monoclinic WO3 (P21/c), at 2 GPa; HSE06@PBE; calculated bandgap: 3.14 eV; vs measured: WO3 (P21/c) at ambient pressure: band gap = 2.76 eV
Sr2SnTiO6 (P4/mmm), initial structure: P4mm; rigid-ion Morse (force field); volume: 12.8 Å³/atom
Li7NbAs4 (C2/c); PET-OMat-S+D3(BJ) (machine-learned potential); volume: 17.5 Å³/atom
Hf4ZrC5 (R-3m), -0.75% biaxial strain in the (0001) plane; PBEsol; strain along the (0001) plane normal: 0.428 %
Sr2SnS4 (Ama2); MACE-MPA-0 (machine-learned potential); volume: 27.6 Å³/atom; vs measured: volume = 26.61 Å³/atom (diffraction)
Pb3SnS4 (P4/mmm), +2.4% biaxial strain in the (110) plane, other dimensions held; PBEsol; strain energy: 13.68 meV atom⁻¹; average in-plane stress (σxx + σyy)/2 (tensile > 0): 3.379 GPa
Pb4Sn2Sb2O13 (Imm2); optB88-vdW; hole effective mass (harmonic mean over directions): 3.468 m_e
TaMnGe4 (C2/m), +2.4% uniaxial strain along [010]; PBEsol; volume: 14.9 Å³/atom
ordered PbZr0.5Ti0.5O3 (P4/mmm), P = 6 GPa; r2SCAN; hole effective mass (harmonic mean over directions): 0.452 m_e
TiVCu3Cd3 (P4mm); PBE (remark: doubtful: it includes the strain energy of another functional's geometry); formation enthalpy: 0.20 eV per atom
ordered Ta0.25Nb0.75As0.5P0.5 (Cm), uniaxial ε_[100] = +1.6%, ε⊥ = 0; PET-OMat-S (machine-learned potential); strain energy: 3.360 meV atom⁻¹; uniaxial stress σ (positive in tension): 3.912 GPa
clinopyroxene MgGeO3, P = 3 GPa; rev-vdW-DF2; hole effective mass (harmonic mean over directions): 2.071 m_e